Computed values

[PBEsol] GaAl₃PAs₃ (#6) (remark: doubtful): static relative permittivity = 12.1
[r2SCAN] Mo₄Cr₄CN₇ (#156), Cu dopant on a Cr site (site 3 of 4), doped with 25% copper (remark: doubtful): DOS within ~0.4 eV of EF = 0.518 states/eV per atom
[r2SCAN] rutile (TiO₂), N dopant on an O site, doped at 1 in 16, biaxially strained by -1.2% in the (001) plane (remark: doubtful: it includes the strain energy of another functional's geometry): substitutional energy = 5.04 eV
[HSE06@PBE] BiSbTe₃ (#160), ultrathin sheet, 3 monolayers: calculated smallest direct gap = 0.557 eV
[PBE] FeScO₃ (#155): calculated maximum bandgap in the neighbourhood of the Fermi energy = 1.222 eV, calculated gap between the highest occupied and lowest unoccupied levels = 1.222 eV
[r2SCAN] Tl₄Se₃S (#42): reciprocal of the direction-averaged inverse hole effective mass = 0.495 mₑ, enthalpy of mixing ΔH_mix from the I4/mcm end members TlSe and TlS = 2.836 meV per atom
[PBE+D3(BJ)] TaAsBr (#160), ultrathin sheet, 1 layer thick: E_f = -0.26 eV atom⁻¹
[AM05] CoPt₂NiAl₄ (#38), Rh dopant on a Ni site, biaxially strained by +1.5% in the ordered crystal's own (001) plane, 1 out of 4: DOS within ~0.4 eV of EF = 0.479 states/eV per atom
[PBE+D3(BJ)] Hf₂Se₃Te (#156), P dopant on a Se site (site 3 of 3), substituted fraction x = 1/12: substitutional energy = 1.65 eV
[PBE] NaLi₂Ga₃S₃Se₃ (#157): electron effective mass m* = 0.42 mₑ
[PBE+D3(BJ)] In₂GaSb₂As (#8), (010) face, 4.5 Å thick film: calculated E_gap = 1.28 eV
[r2SCAN] In₂AlAs₃ (#119), (100) face, 4.2 Å thick film: mean nearest-neighbor separation = 2.501 Å, geometric slab thickness excluding atomic radii = 2.825 Å, shortest interatomic distance d_min = 2.390 Å
[r2SCAN] WMoS₄, ultrathin sheet: E_vac − E_VBM = 6.01 eV
[PBEsol] zinc blende SiGe, (110) face, H-capped slab of thickness 7.8 Å: electron affinity = 3.41 eV
[LDA] Ru (#225), (111) face, 6.6 Å thick film: calculated E_gap = 0.00 eV; vs experiment: bulk Ru (P63/mmc): band gap = 0 eV (a metal, no gap)
[MACE-MPA-0 (machine-learned potential)] YSc₂InN₄ (#160), neutral Y-site vacancy, supercell size: 32 atoms, reference: pure elements: defect formation energy = 5.82 eV
[PBE] NbSiC2 (R3m), (11-20) surface, 4.8 Å film (remark: doubtful: it includes the strain energy of another functional's geometry): γ_surf = 1.80 J/m²
[LDA] TiW₇ (#65), Ta dopant on a W site (site 1 of 4), doped with 14.3% tantalum: DOS within ~0.4 eV of EF = 0.648 states/eV per atom
[PBEsol] cubic spinel ZnIn₂O₄: calculated maximum bandgap in the neighbourhood of the Fermi energy = 1.084 eV, calculated gap between the highest occupied and lowest unoccupied levels = 1.084 eV
[SevenNet-0 (machine-learned potential)] AlN: volume per atom = 10.6 Å³/atom; vs experiment: volume = 10.43 Å³/atom (diffraction)
[RPBE] AgPS₃ (#12), (010) face, 10.1 Å thick film (remark: doubtful: it includes the strain energy of another functional's geometry): γ_surf = 0.07 J/m²
[r2SCAN] NiSi (#59), (001) face, 9.4 Å thick film: γ_surf = 2.03 J/m²
[PBE] MgFeB₄ (#191), (11-20) face, 9.0 Å thick film: mean nearest-neighbor separation = 1.914 Å, geometric slab thickness excluding atomic radii = 7.589 Å, shortest interatomic distance d_min = 1.659 Å
[PBEsol] GeBiSbSe4, Sn substituting for Sb in a sheet, 1 in 4: substitutional energy = -0.38 eV
[LDA] InAlP2 (P3m1), (11-20) surface, 6.0 Å film: electron affinity = 4.69 eV
[PET-OMat-S (machine-learned potential)] PdTeSe (#156): E_f = -0.32 eV atom⁻¹
[PBE0@PBE] Hf₃ZrSe₈ (#12), ultrathin sheet, 2 monolayers: calculated smallest direct gap = 2.006 eV
[LDA] MnS (#166): largest on-site spin moment = 4.453 Bohr magnetons; vs experiment: MnS (α, Fm-3m): ordered moment = 5 μB (for Mn, low temperature, neutron diffraction)
[PBE+D3(BJ)] WMoTe4 (Pmn21): unit cell dimension a = 3.485 Å, b-axis length = 6.293 Å, cell length c = 13.41 Å, calculated density = 8.923 g/cm³, mean nearest-neighbor separation = 2.738 Å, average interlayer spacing = 6.705 Å
[PET-MAD-S 1.6 (machine-learned potential)] RbSn₃ (#194): volume per atom = 37.1 Å³/atom
[PBEsol] NiAs-type CrTe, (11-20) face, 6.0 Å thick film: DOS within ~0.4 eV of EF = 0.596 states/eV per atom, near-EF spin polarization = 34.86 %, largest on-site spin moment = 3.450 Bohr magnetons
[r2SCAN] akimotoite (MgSiO₃), (11-20) face, 9.4 Å thick film: electron affinity = 2.48 eV